DFT results

Crystal  Symmetry  Case  Functional  Result  lab value
trigonal tellurium  -  -  PBE  a-axis length 4.515 Å; unit-cell edge length c 5.955 Å; ρ_calc 6.046 g/cm^3; mean nearest-neighbor separation 2.891 Å; shortest Te nearest-neighbour distance 2.891 Å; d_max from Te to its first coordination shell 2.891 Å  a = 4.457, c = 5.929 Å (trigonal, 300 K), density 6.2316 g/cm³ (trigonal, 300 K, X-ray density)
AlGaSe₃  R-3c, rhombohedral  -  PBEsol  a-axis length 6.478 Å; unit-cell edge length c 17.78 Å; ρ_calc 5.144 g/cm^3; mean nearest-neighbor separation 2.396 Å  -
monoclinic tungsten trioxide  P2₁/c, monoclinic  -  PBEsol  a-axis length 7.620 Å; lattice constant b 7.498 Å; unit-cell edge length c 7.698 Å; ρ_calc 7.002 g/cm^3; mean nearest-neighbor separation 1.809 Å; conventional unit-cell parameter β 90.37 deg  a = 7.297, b = 7.528, c = 7.68 Å (monoclinic, powder, P21/n setting, XRD Rietveld refinement, on the paper's own axes), density 7.16 g/cm³ (crystalline, approximate)
Ag₃Au  Cmmm, orthorhombic  -  PBE  a-axis length 5.879 Å; lattice constant b 8.341 Å; unit-cell edge length c 2.908 Å; ρ_calc 12.13 g/cm^3; mean nearest-neighbor separation 2.908 Å  -
Co₂GeSi  P2₁, monoclinic  +3% uniaxial strain parallel to [100]  PBE  a-axis length 4.672 Å; lattice constant b 4.497 Å; unit-cell edge length c 4.511 Å; ρ_calc 7.660 g/cm^3; mean nearest-neighbor separation 2.340 Å; shortest Co nearest-neighbour distance 2.318 Å  -
CoS₄Tb₂  Fd-3m, cubic  -  PBE  a-axis length 10.96 Å  -
B2 AuMn  -  +3% equibiaxial strain in (111)  PBE  a-axis length 3.254 Å; ρ_calc 12.16 g/cm^3; mean nearest-neighbor separation 2.734 Å; shortest Mn nearest-neighbour distance 2.734 Å; d_max from Mn to its first coordination shell 2.845 Å; ε⊥ (normal to the (111) plane) -1.493 %  unstrained AuMn (β, CsCl type, Pm-3m): a = 3.255 Å
AlAs₃Ga₂In₃P₃  P31m, trigonal  P31m configuration, 67% heteroatomic pairs  PBE  a-axis length 7.126 Å; unit-cell edge length c 6.823 Å; ρ_calc 4.586 g/cm^3; mean nearest-neighbor separation 2.503 Å  -
Ni₃PtSi₄  Pm, monoclinic  -1.5% equibiaxial strain in (001)  PBEsol  a-axis length 5.140 Å; lattice constant b 3.355 Å; unit-cell edge length c 5.758 Å; ρ_calc 8.085 g/cm^3; mean nearest-neighbor separation 2.291 Å; shortest Pt nearest-neighbour distance 2.357 Å  -
platinum disulfide (PtS₂)  P-3m1, trigonal  -  PBE+D3(BJ)  a-axis length 3.580 Å; unit-cell edge length c 4.664 Å; ρ_calc 8.316 g/cm^3; mean nearest-neighbor separation 2.392 Å; shortest S nearest-neighbour distance 2.392 Å; d_max from S to its first coordination shell 2.392 Å  a = 3.543, c = 5.039 Å (diffraction), density 7.85 g/cm³ (300 K)
Al₂In₂PSb₃  Pmm2, orthorhombic  -  PBEsol  a-axis length 4.380 Å; lattice constant b 8.710 Å; unit-cell edge length c 6.141 Å; ρ_calc 4.819 g/cm^3; mean nearest-neighbor separation 2.578 Å  -
La₂MnO₆Sn  C2/m, monoclinic  +2% uniaxial strain parallel to [100]  PBEsol  a-axis length 10.18 Å; lattice constant b 5.646 Å; unit-cell edge length c 5.734 Å; ρ_calc 6.788 g/cm^3; mean nearest-neighbor separation 2.131 Å; shortest Sn nearest-neighbour distance 2.072 Å  -